Calculated properties

Formula & Space group & Functional & Remark & Result & experiment \\
\hline
VNbZrCaO8 & I-4m2 & BEEF-vdW & - & shear modulus (VRH average) 31.32 GPa; modulus of elasticity (Hill average) 86.87 GPa; elastic tensor component C11 215.2 GPa; elastic tensor component C12 68.48 GPa; elastic tensor component C13 83.35 GPa; elastic tensor component C33 258.4 GPa & - \\
Zr5S4 & I4/m & MACE-MPA-0 (machine-learned potential) & - & shear modulus (VRH average) 35.06 GPa; modulus of elasticity (Hill average) 92.55 GPa; elastic tensor component C11 109.4 GPa; elastic tensor component C12 76.75 GPa; elastic tensor component C13 57.61 GPa; elastic tensor component C33 175.6 GPa & - \\
TlAg2AsS4 & I222 & PET-MAD-S 1.6 (machine-learned potential) & - & shear modulus (VRH average) 12.16 GPa; modulus of elasticity (Hill average) 32.24 GPa; polycrystalline Poisson's ratio ν (Hill average) 0.326; longitudinal sound velocity vl (polycrystalline) 2.953 km/s; S-wave velocity of the polycrystalline material 1.501 km/s; Debye temperature (elastic) 173.7 K & - \\
MoVSi4 & Cmme & PET-OMat-S (machine-learned potential) & - & shear modulus (VRH average) 139.5 GPa; modulus of elasticity (Hill average) 335.1 GPa; maximum zone-centre vibrational frequency of the computational cell 414.1 cm-1; polycrystalline Poisson's ratio ν (Hill average) 0.201; longitudinal sound velocity vl (polycrystalline) 8.297 km/s; S-wave velocity of the polycrystalline material 5.076 km/s & - \\
ordered Sb2Se0.5Te2.5 & R3m & PET-MAD-S 1.6+D3(BJ) (machine-learned potential) & - & shear modulus (VRH average) 19.74 GPa; modulus of elasticity (Hill average) 49.61 GPa; elastic tensor component C11 66.36 GPa; elastic tensor component C12 19.82 GPa; elastic tensor component C13 22.51 GPa; elastic tensor component C33 46.60 GPa & - \\
Zn5Zr2Sc & I4/mmm & PET-MAD-S 1.6 (machine-learned potential) & - & shear modulus (VRH average) 32.64 GPa; modulus of elasticity (Hill average) 86.67 GPa; elastic tensor component C11 125.3 GPa; elastic tensor component C12 52.34 GPa; elastic tensor component C13 73.04 GPa; elastic tensor component C33 106.0 GPa & - \\
CdZn3S3Te & Imm2 & Stillinger-Weber (force field) & - & shear modulus (VRH average) 33.09 GPa; modulus of elasticity (Hill average) 87.00 GPa; maximum zone-centre vibrational frequency of the computational cell 433.4 cm-1; polycrystalline Poisson's ratio ν (Hill average) 0.315; longitudinal sound velocity vl (polycrystalline) 5.075 km/s; S-wave velocity of the polycrystalline material 2.639 km/s & - \\
AlMoHf6 & I4/mmm & MACE-MPA-0 (machine-learned potential) & - & shear modulus (VRH average) 44.83 GPa; modulus of elasticity (Hill average) 120.2 GPa; elastic tensor component C11 178.1 GPa; elastic tensor component C12 91.93 GPa; elastic tensor component C13 112.9 GPa; elastic tensor component C33 143.1 GPa & - \\
CuNi2Hf & I4/mmm & PET-OMat-S (machine-learned potential) & - & shear modulus (VRH average) 64.59 GPa; modulus of elasticity (Hill average) 171.3 GPa; elastic tensor component C11 213.6 GPa; elastic tensor component C12 138.0 GPa; elastic tensor component C13 138.2 GPa; elastic tensor component C33 221.2 GPa & - \\
MoW2Ta & Imm2 & MACE-MPA-0 (machine-learned potential) & - & shear modulus (VRH average) 127.0 GPa; modulus of elasticity (Hill average) 337.5 GPa; polycrystalline Poisson's ratio ν (Hill average) 0.329; longitudinal sound velocity vl (polycrystalline) 5.525 km/s; S-wave velocity of the polycrystalline material 2.790 km/s; Debye temperature (elastic) 366.5 K & - \\
Bi2LiK2Cs3 & R-3m & HSE06 & - & shear modulus (VRH average) 6.01 GPa; modulus of elasticity (Hill average) 15.26 GPa; elastic tensor component C11 23.35 GPa; elastic tensor component C12 7.68 GPa; elastic tensor component C13 2.46 GPa; elastic tensor component C33 27.17 GPa & - \\
Zn4Mg2Se4TeS & Cm & MACE-MPA-0 (machine-learned potential) & - & shear modulus (VRH average) 21.23 GPa; modulus of elasticity (Hill average) 55.81 GPa; maximum zone-centre vibrational frequency of the computational cell 309.6 cm-1; mixing enthalpy with respect to Imm2 MgZn2Se2Te and Imm2 MgZn2Se2S 8.524 meV per atom; polycrystalline Poisson's ratio ν (Hill average) 0.315; longitudinal sound velocity vl (polycrystalline) 4.264 km/s & - \\
SrAgO2 & P4/mmm & MACE-MPA-0 (machine-learned potential) & - & shear modulus (VRH average) 40.77 GPa; modulus of elasticity (Hill average) 104.9 GPa; elastic tensor component C11 214.2 GPa; elastic tensor component C12 78.99 GPa; elastic tensor component C13 20.58 GPa; elastic tensor component C33 120.7 GPa & - \\
VFeCo4B8 & C2/m & PET-OMat-S (machine-learned potential) & - & shear modulus (VRH average) 143.3 GPa; modulus of elasticity (Hill average) 368.2 GPa; maximum zone-centre vibrational frequency of the computational cell 880.2 cm-1; mixing enthalpy with respect to Immm FeCo2B4 and Immm VCo2B4 10.95 meV per atom; polycrystalline Poisson's ratio ν (Hill average) 0.285; longitudinal sound velocity vl (polycrystalline) 8.511 km/s & - \\
Zn6AuPd3Ni2 & I4mm & SevenNet-0 (machine-learned potential) & doubtful: it relaxed to a cell whose proportions differ from the given one's by over 8% & shear modulus (VRH average) 19.43 GPa; modulus of elasticity (Hill average) 55.56 GPa; maximum zone-centre vibrational frequency of the computational cell 205.5 cm-1; mixing enthalpy with respect to P4/mmm NiAu2Zn3 and P4/mmm NiPd2Zn3 -4.515 meV per atom; polycrystalline Poisson's ratio ν (Hill average) 0.429; longitudinal sound velocity vl (polycrystalline) 3.939 km/s & - \\
HfZr2Ni3Ga3 & Amm2 & PET-OMat-S (machine-learned potential) & - & shear modulus (VRH average) 60.07 GPa; modulus of elasticity (Hill average) 157.4 GPa; maximum zone-centre vibrational frequency of the computational cell 241.5 cm-1; mixing enthalpy with respect to P-62m HfNiGa and P-62m ZrNiGa -0.138 meV per atom; polycrystalline Poisson's ratio ν (Hill average) 0.310; longitudinal sound velocity vl (polycrystalline) 4.986 km/s & - \\
Ge2CSn3Si2 & Cm & GFN1-xTB (tight binding) & - & shear modulus (VRH average) 30.00 GPa; modulus of elasticity (Hill average) 80.26 GPa; maximum zone-centre vibrational frequency of the computational cell 768.1 cm-1; polycrystalline Poisson's ratio ν (Hill average) 0.338; calculated Vickers hardness (empirical relation) 4.529 GPa; longitudinal sound velocity vl (polycrystalline) 4.771 km/s & - \\
Al3InN4 & Amm2 & PET-MAD-S 1.6 (machine-learned potential) & - & shear modulus (VRH average) 89.82 GPa; modulus of elasticity (Hill average) 230.6 GPa; mixing enthalpy with respect to P42/mnm AlN and P42/mnm InN 66.49 meV per atom; polycrystalline Poisson's ratio ν (Hill average) 0.284; calculated Vickers hardness (empirical relation) 13.56 GPa; longitudinal sound velocity vl (polycrystalline) 8.296 km/s & - \\
PbNiTh & F-43m & SevenNet-l3i5 (machine-learned potential) & - & shear modulus (VRH average) 33.41 GPa; modulus of elasticity (Hill average) 91.08 GPa; elastic tensor component C11 197.9 GPa; elastic tensor component C12 67.19 GPa; elastic tensor component C44 20.58 GPa; polycrystalline Poisson's ratio ν (Hill average) 0.363 & - \\
Hg2Mg2STe3 & Pm & PET-OMat-S (machine-learned potential) & - & shear modulus (VRH average) 11.94 GPa; modulus of elasticity (Hill average) 32.23 GPa; maximum zone-centre vibrational frequency of the computational cell 342.9 cm-1; mixing enthalpy with respect to R3m Mg4STe3 and R3m Hg4STe3 7.378 meV per atom; polycrystalline Poisson's ratio ν (Hill average) 0.350; longitudinal sound velocity vl (polycrystalline) 3.074 km/s & - \\
Rb2Li4Ac2Bi3Sb & Cm & SevenNet-l3i5 (machine-learned potential) & - & shear modulus (VRH average) 8.13 GPa; modulus of elasticity (Hill average) 20.89 GPa; maximum zone-centre vibrational frequency of the computational cell 296.2 cm-1; mixing enthalpy with respect to P-3m1 RbLi2AcBi2 and P-3m1 RbLi2AcSb2 -1.676 meV per atom; polycrystalline Poisson's ratio ν (Hill average) 0.284; longitudinal sound velocity vl (polycrystalline) 2.201 km/s & - \\
Al3Cu2Sr4 & C2/m & PET-OMat-S (machine-learned potential) & - & shear modulus (VRH average) 14.07 GPa; modulus of elasticity (Hill average) 35.96 GPa; polycrystalline Poisson's ratio ν (Hill average) 0.279; longitudinal sound velocity vl (polycrystalline) 3.549 km/s; S-wave velocity of the polycrystalline material 1.966 km/s; Debye temperature (elastic) 213.9 K & - \\
CaO & - & rigid-ion Morse (force field) & - & shear modulus (VRH average) 65.91 GPa; modulus of elasticity (Hill average) 167.2 GPa; elastic tensor component C11 269.2 GPa; elastic tensor component C12 45.59 GPa; elastic tensor component C44 45.59 GPa; polycrystalline Poisson's ratio ν (Hill average) 0.268 & shear modulus = 81 GPa, Young's modulus = 200 GPa (ceramic), C11 = 219.4 GPa (Brillouin scattering), C12 = 60 GPa, C44 = 81 GPa (single crystal, single-crystal ultrasonics), Poisson's ratio = 0.21 (lime) \\
Ti2ScN3 & Immm & PET-MAD-S 1.6 (machine-learned potential) & - & shear modulus (VRH average) 163.2 GPa; modulus of elasticity (Hill average) 401.3 GPa; polycrystalline Poisson's ratio ν (Hill average) 0.229; longitudinal sound velocity vl (polycrystalline) 9.627 km/s; S-wave velocity of the polycrystalline material 5.705 km/s; Debye temperature (elastic) 870.7 K & - \\